{"formula": "hexagonal SrAs", "sg": "No. 187", "case": "(11-20) surface, 14.4 Å thick film", "xc": "optB88-vdW", "work function [eV]": 2.9}
{"formula": "hexagonal MgV₄AlC₂", "sg": "No. 187", "case": "(11-20) surface, 5.8 Å thick film", "xc": "HSE06", "work function [eV]": 3.5}
{"formula": "Ru3Ga2Al", "case": "(010) film, about 13 Å thick ({110} on the underlying cubic axes), with Ge for the outermost Ga", "xc": "PBEsol", "work function [eV]": 4.8}
{"formula": "NbIr", "case": "(101)-oriented film, ≈9 Å thick, Nb → Ta substitution at the outermost Nb sites", "xc": "vdW-DF2", "work function [eV]": 4.4}
{"formula": "orthorhombic Sr₂Au", "sg": "No. 58", "case": "(001) surface, 4.5 Å thick film", "xc": "PBEsol", "work function [eV]": 2.9}
{"formula": "TiMo2Al", "sg": "F-43m", "case": "(110) surface, 4.4 Å film", "xc": "r²SCAN", "work function [eV]": 4.5}
{"formula": "orthorhombic LaY₂RhPd₂Sn₃", "sg": "No. 38", "case": "(010) surface, 12.9 Å thick film", "xc": "PBEsol", "work function [eV]": 3.4}
{"formula": "Ag2Zn3Ga2", "sg": "C2/m", "case": "(001) surface, 13.0 Å film", "xc": "AM05", "work function [eV]": 4.3}
{"formula": "tetragonal Zr₂RuGe₂", "sg": "No. 127", "case": "(100) surface, 16.1 Å thick film", "xc": "v2-sregTM", "work function [eV]": 4.0}
{"formula": "orthorhombic TiAl₅", "sg": "No. 65", "case": "(010) surface, 12.5 Å thick film", "xc": "PBEsol", "work function [eV]": 4.3}
{"formula": "MgFe₆Ge₄", "case": "(0001)-oriented film, approximately 13 Å thick, indexed in the ordered unit cell, with Si on the outermost Ge sites", "xc": "PBEsol", "work function [eV]": 5.0}
{"formula": "rhombohedral PtNi₃", "sg": "No. 166", "case": "(11-20) surface, 7.8 Å thick film", "xc": "PBEsol", "work function [eV]": 4.9}
{"formula": "tetragonal BaIr₄Si₄", "sg": "No. 87", "case": "(001) surface, 4.1 Å thick film", "xc": "PBEsol", "work function [eV]": 4.3}
{"formula": "orthorhombic MnSnSb₂O₈", "sg": "No. 65", "case": "(010) surface, 6.8 Å thick film", "xc": "PBEsol", "remark": "not the ground state", "work function [eV]": 5.6}
{"formula": "D019 Ti3In", "sg": "P63/mmc", "case": "(10-10) surface, 10.1 Å film", "xc": "v2-sregTM", "work function [eV]": 4.3}
{"formula": "PdCu5Zn6", "sg": "Cmmm", "case": "(010) surface, 11.4 Å film", "xc": "HISS", "work function [eV]": 4.4}
{"formula": "Ti2NbCN2", "sg": "I4mm", "case": "(110) surface, 10.7 Å film", "xc": "rVV10", "work function [eV]": 3.4}
{"formula": "MnP-type iridium monosilicide", "case": "(010) surface, 9.7 Å thick film", "xc": "r²SCAN", "work function [eV]": 4.9, "experimental value": "IrSi (Pnma): work function 5.08 eV (photoemission in UHV)"}
{"formula": "rhombohedral Ni₃Sn₄", "sg": "No. 166", "case": "(0001) surface, 8.7 Å thick film", "xc": "optB86b-vdW", "work function [eV]": 4.0}
{"formula": "Nb6Mn7", "sg": "R-3m", "case": "(10-11) surface, 4.1 Å film", "xc": "r²SCAN", "work function [eV]": 3.7}
{"formula": "orthorhombic CaMgIn", "sg": "No. 62", "case": "(001) surface, 13.1 Å thick film", "xc": "PBEsol", "work function [eV]": 3.2}
{"formula": "MgNi2In", "case": "(10-10) film, about 11 Å thick (on the ordered crystal's own axes), with Tl for the outermost In", "xc": "PBEsol", "work function [eV]": 4.5}
{"formula": "rhombohedral BaIrRh₂In₄", "sg": "No. 166", "case": "(10-10) surface, 5.2 Å thick film", "xc": "LDA", "work function [eV]": 3.5}
{"formula": "tetragonal La₂Rh₂In", "sg": "No. 127", "case": "(100) surface, 11.4 Å thick film", "xc": "HSE12", "work function [eV]": 2.4}
{"formula": "Hf₂Ta₃", "case": "(001)-oriented film, approximately 9 Å thick, {433} in cubic notation, with zirconium replacing the outermost hafnium", "xc": "vdW-DF3-opt1", "work function [eV]": 3.5}
{"formula": "cubic TiPdZn₂", "sg": "No. 216", "case": "(110) surface, 4.3 Å thick film", "xc": "HSE06", "work function [eV]": 4.3}
{"formula": "tetragonal TaRhNiZn", "sg": "No. 119", "case": "(100) surface, 3.9 Å thick film", "xc": "HISS", "work function [eV]": 4.7}
{"formula": "hexagonal magnesium silicide (Mg₂Si)", "sg": "No. 189", "case": "(10-10) surface, 12.2 Å thick film", "xc": "r²SCAN", "work function [eV]": 3.6}
{"formula": "rhombohedral MgYPd₄Sn₂", "sg": "No. 166", "case": "(11-20) surface, 6.9 Å thick film", "xc": "r²SCAN", "work function [eV]": 4.0}
{"formula": "tetragonal La₃ScZn₄", "sg": "No. 123", "case": "(110) surface, 4.9 Å thick film", "xc": "r²SCAN", "work function [eV]": 3.0}
{"formula": "tetragonal Ba₄Bi₂O", "sg": "No. 107", "case": "(100) surface, 13.0 Å thick film", "xc": "r²SCAN", "remark": "doubtful", "work function [eV]": 2.6}
{"formula": "TaCoNiAl", "sg": "F-43m", "case": "(110) surface, 6.3 Å film", "xc": "PBEsol", "work function [eV]": 4.5}